Benchmark for Na5YMo4O16 (I41/a)

Volume: calculated: DFT-r2SCAN 14.11 Å³/atom | experiment: 14.23 Å³/atom (293 K, diffraction)